Crystal  Symmetry  Theory  Result  measured
CuLaSi  P6₃/mmc  PET-MAD-S 1.6 (machine-learned potential)  cell volume per atom 21.5 Å^3/atom  volume = 21.41 Å³/atom (diffraction)
LuYP₂O₈  I4̄m2  PBE  electron effective mass m* 0.49 m0  -